Simulation summary

MACE-MPA-0 (machine-learned potential) gives a neutral Li interstitial in zinc-blende GaSb in F-43m (32-atom cell, Sb-rich) a formation energy of -0.31 eV. DFT (PBEsol) gives half-Heusler CoNbGe a VRH Poisson's ratio of 0.274, a polycrystalline longitudinal elastic wave velocity vl of 6.383 km s⁻¹, a shear sound speed (polycrystalline) of 3.562 km s⁻¹ and a θD^el of 479.1 K. DFT (r2SCAN) predicts that a (11-20)-oriented HfPo surface in P6_3/mmc (3.7 Å film) has a DOS near EF (about ±0.4 eV) of 1.306 states/eV per atom. DFT (r2SCAN) predicts that FeO in Fm-3m has a DOS near EF (about ±0.4 eV) of 0.648 states/eV per atom, a spin polarization P close to the Fermi level of -99.68 % and a largest local magnetic moment (spin contribution) of 3.622 μ_B. As measured, FeO (Fm-3m) has an ordered moment of 4.03 μB (for Fe, for the composition Fe₀.₉₉O, at 8 K, by neutron diffraction, on a powder). DFT (PBEsol) gives a (110)-oriented HgCu2SiSe2Te2 surface in Fmm2 (14.8 Å film) a work function of 4.97 eV. hybrid DFT (HSE06) gives a film, in (110) orientation, of Ni2Sc3Mg2 (about 11 Å thick (on the ordered crystal's own axes), with Li for the outermost Mg) a calculated bandgap energy of 0.00 eV. hybrid DFT (HSE06) gives Ga3Sr2 in Cmcm a DOS near EF (about ±0.2 eV) of 0.428 states/eV per atom. DFT (r2SCAN) predicts that neutral copper on the germanium site in Cu2YCaGe2 in P-3m1 (24-atom cell) has a DOS near EF (about ±0.4 eV) of 0.419 states/eV per atom. r2SCAN+rVV10 predicts that substitutional phosphorus on the sulfur site (site 4 of 6) in Sn4ZrS6Se4 in P3m1 (1 in 18) has a total magnetization of the cell of 1 μ_B and a largest local magnetic moment (spin contribution) of 0.454 μ_B. rev-vdW-DF2 predicts that Hf2ZrTiN4 in P3m1 has a DOS near EF (about ±0.4 eV) of 0.289 states/eV per atom. PBE0 gives Al2InSi3C3N3 in P31m a calculated bandgap energy of 4.85 eV. DFT (r2SCAN) predicts that neutral tin on the silicon site (next to 4 Ge) in SnSi7C2Ge6 in Imm2 (32-atom cell) has a DOS near EF (about ±0.4 eV) of 0.176 states/eV per atom. PET-OMat-S (machine-learned potential) predicts that a neutral tantalum vacancy defect in W3TaN4 in Pmm2 (32-atom cell, from the pure elements) has a formation energy of 0.81 eV. DFT (PBEsol) predicts that substitutional gallium on the indium site in InCu3Sr2Ge4 in P-4m2 (1 in 4) has a substitution energy E_sub of -0.27 eV. DFT (PBEsol) predicts that CuZr3P in Cmcm has a DOS near EF (about ±0.4 eV) of 0.830 states/eV per atom. DFT (r2SCAN) predicts that a (010)-oriented Mo2TiZrC4 surface in C2/m (6.2 Å film) (remark: doubtful: it includes the strain energy of another functional's geometry) has a specific surface energy of 2.95 J/m2.